Calculations on Li4YLu3Pt4Ge4 (space group P-43m) with MGGAC yield a conduction-band effective mass of 0.37 mₑ.
Calculations on the (110) surface of CrAs2 (space group C2/m) (8.8 Å film) with LDA (remark: doubtful) yield a vacuum work function of 4.9 eV.
Calculations on AsP2S6 (space group P-31m) with LDA (remark: doubtful: it includes the strain energy of another functional's geometry) yield an energy relative to the composition-weighted average of AsS2 and PS2 in their P-3m1 forms of -14.42 meV per atom.
With PBEsol, we obtain for Fe8Al3 (space group R-3m) a frequency of the lowest Γ-point optical mode (negative values denote imaginary frequencies) of 112.8 cm^-1.
Calculations on InAgMg2Te4 (space group I-42m) with HSE06 yield a theoretical widest band gap in the vicinity of the Fermi level of 2.008 eV and a theoretical electronic gap between occupied and empty levels of 2.008 eV.
With PBEsol, we obtain for CrP (space group I41md) a theoretical E_gap of 0.0 eV.
With HSE06+D3(BJ), we obtain for a sheet of VSn3SSe7 (space group Pm) (1 layer) (remark: doubtful: this k-mesh is coarse for a metal) an E_vac − E_CBM of 5.8 eV.
With PBEsol, we obtain for NbYO4 (space group I41/amd) an average volume per atom of 14 Å3/atom. In experiments on NbYO4 (C2/c), the volume is 12.36 Å³/atom (diffraction).
With r2SCAN, we obtain for a neutral As vacancy (site 2 of 3) in InGa7P2As6 (space group Cmm2) (32-atom cell, from the pure elements) an energy of formation of 3.0 eV.
Calculations on Sn substituting for Bi in AuInBi (space group C2/m) (1 in 8) with r²SCAN+SOC (remark: doubtful: it includes the strain energy of another functional's geometry) yield an energy of substitution of 0.0 eV.
With r²SCAN+rVV10+SOC, we obtain for PbK2SeTe(0 1 0) surface (space group P21/m) (13.5 Å thick film) a theoretical E_gap of 1.4 eV.
Calculations on Ge substituting for P (site 3 of 5) in GaAl5P5As (space group Pm) (1 in 10) with r2SCAN yield a unit cell dimension a of 6.694 angstrom, a lattice parameter b of 3.921 angstrom, a c lattice constant of 9.667 angstrom, a mean distance between the dopant and its 4 nearest neighbours of 2.452 angstrom and a change in cell volume per atom of 1.281 %.